{"formula": "hexagonal VB2", "xc": "DFT (LDA)", "E_form [eV per atom]": -0.8, "lab value": "formation enthalpy = -203.76 kJ/mol (298 K)"}
{"formula": "Fr2ZnCdAs2", "sg": "P-6m2", "case": "+1.5% biaxial strain in the (0001) plane", "xc": "DFT-PBEsol", "atomic volume [Å³ per atom]": 34}
{"formula": "GeSe2", "sg": "C2/c", "xc": "DFT-r2SCAN", "density [g/cm^3]": 4.543, "mean nearest-neighbour (NN) spacing [Å]": 2.370, "lattice parameter a [Å]": 9.485, "lattice constant b [Å]": 16.91, "cell parameter along the c axis [Å]": 9.547, "cell angle beta (conventional cell) [°]": 118.3, "lab value": "GeSe2 (amorphous): density = 4.16 g/cm³ (293 K)"}
{"formula": "fcc Ar", "sg": "Fm-3m", "xc": "mTASK", "remark": "doubtful", "harmonic mean of the directional hole effective masses [m₀]": 3.563}
{"formula": "ZrTaN2", "sg": "Pmma", "xc": "DFT-HSE06", "elastic Debye temperature θD [K]": 594.9}
{"formula": "Cs2TlCl5", "sg": "I4mm", "case": "-1.5% uniaxial strain along [110]", "xc": "DFT-HSE06", "atomic volume [Å³ per atom]": 39, "lab value": "unstrained Cs2TlCl5 (Pnma): volume = 32.49 Å³/atom (diffraction)"}
{"formula": "LiH4PCO3", "sg": "P21/c", "case": "-2.4% uniaxial strain along [010]", "xc": "HSE06+D3(BJ)", "me* [m₀]": 0.61}
{"formula": "NaAlS2", "sg": "R3m", "xc": "DFT-HSE06", "optical absorption threshold at 10 per micron [eV]": 4.564, "R(589 nm) [%]": 14.71, "real refractive index (589 nm)": 2.244, "optical constant k at λ = 589 nm": 0.000, "real refractive index (193 nm)": 2.877, "optical constant k at λ = 193 nm": 1.407}